In experiments on Ir2Y (Fd-3m), the volume is 17.58 Å³/atom (diffraction). At the optB86b-vdW level, C15 Ir2Y (space group No. 227) shows an average volume per atom of 17.8 Å^3/atom.
Experiment gives CaH2 (Pnma) a volume of 12.23 Å³/atom (293 K, diffraction). At the PBE+D3 level, cotunnite-type CaH2 (space group Pnma) shows an average volume per atom of 11.3 Å^3/atom.